compound	space group	case	functional	computed Eg^dir [eV]	experimental value
KBiF6	P42/mcm	at 8 GPa	HSE06@PBE	5.274	-
BAlAsSb	P3m1	-	PBE0	2.225	-
indium aluminum nitride (InAl2N3)	Cc	-0.75% equibiaxial strain in (010)	PBE0@PBE	3.920	-
zinc-blende BP	F-43m	+2.4% biaxial strain in the (001) plane, other dimensions held	PBE0@PBE	4.637	BP (F-43m): smallest direct gap = 4.25 eV (film, photo- and electroreflectance)